DFT results

Task: estimate the r²SCAN+rVV10 result for AgAu7 (Fm-3m).
Answer: formation energy -0.03 eV per atom

Task: estimate the r2SCAN result for YBi3O6 (R-3).
Answer: static dielectric constant κ 35.8

Task: estimate the r²SCAN+rVV10 result for a (01-15)-oriented Mg3Pd4Sb surface (R-3m).
Answer: WF 4.03 eV

Q: What does HSE06 give for Li2GeO3 (Cmc21)?
A: The calculated band gap is 5.67 eV.
Measurements on Li2GeO3 (Cmc21) find an optical gap of 6.0 eV.